{"compound": "ordered In0.5Ga1.5PBi", "space_group": "Amm2", "method": "SevenNet-0 (machine-learned potential)", "remark": "doubtful: it relaxed to a cell whose proportions differ from the given one's by over 8%", "volume [Å3/atom]": 28.2}
{"compound": "hafnium lead oxide (HfPbO4)", "space_group": "Cmmm", "method": "MS-B86bl", "volume [Å3/atom]": 13.6}
{"compound": "barium strontium tantalum oxide (Ba3SrTa2O9)", "space_group": "P-3m1", "method": "r2SCAN+D3(BJ)-ATM", "volume [Å3/atom]": 15.4, "experiment": "Ba3SrTa2O9 (P63/mmc): volume = 16.34 Å³/atom (diffraction)"}
{"compound": "intermetallic Pd4Zn2CdSn", "space_group": "P4/mmm", "method": "DFT-PBEsol", "volume [Å3/atom]": 15.4}
{"compound": "In2EuO4I", "space_group": "P4/mmm", "method": "DFT-PBEsol", "volume [Å3/atom]": 17.0}
{"compound": "intermetallic Au3Zn", "space_group": "P-6m2", "method": "HSE12s", "volume [Å3/atom]": 16.9, "experiment": "Au3Zn (Cmce): volume = 16.26 Å³/atom (diffraction)"}
{"compound": "GeCu2O4", "space_group": "Fddd", "method": "DFT-PBEsol", "remark": "doubtful: it relaxed to a cell whose proportions differ from the given one's by over 8%", "volume [Å3/atom]": 11.0}
{"compound": "iron gallium telluride (FeGa2Te4)", "space_group": "P-42m", "method": "PET-OMat-S (machine-learned potential)", "remark": "not the ground state", "volume [Å3/atom]": 31.1}
{"compound": "WAl", "space_group": "Cmcm", "method": "PET-MAD-S 1.6 (machine-learned potential)", "volume [Å3/atom]": 15.2}
{"compound": "francium scandium fluoride (Fr3ScF6)", "space_group": "I4/m", "method": "r2SCAN+SOC", "volume [Å3/atom]": 23.1}
{"compound": "tantalum niobium tungsten carbide (TaNbWC3)", "space_group": "Fmm2", "method": "DFT-PBEsol", "volume [Å3/atom]": 10.7}
{"compound": "InGa2PAs2", "space_group": "Imm2", "method": "DFT (r2SCAN)", "volume [Å3/atom]": 23.7}
{"compound": "GeSe2", "space_group": "Fdd2", "method": "DFT-PBEsol", "volume [Å3/atom]": 26.9}
{"compound": "intermetallic MgPt2In", "space_group": "I4/mmm", "system": "under biaxial strain of +3% in the (001) plane", "method": "DFT (LDA)", "volume [Å3/atom]": 16.2}
{"compound": "Au3NbSeTe3", "space_group": "R3m", "method": "DFT-PBEsol", "volume [Å3/atom]": 28.9}
{"compound": "lead germanide (Pb3Ge5)", "space_group": "Pmm2", "method": "optB88-vdW", "volume [Å3/atom]": 31.3}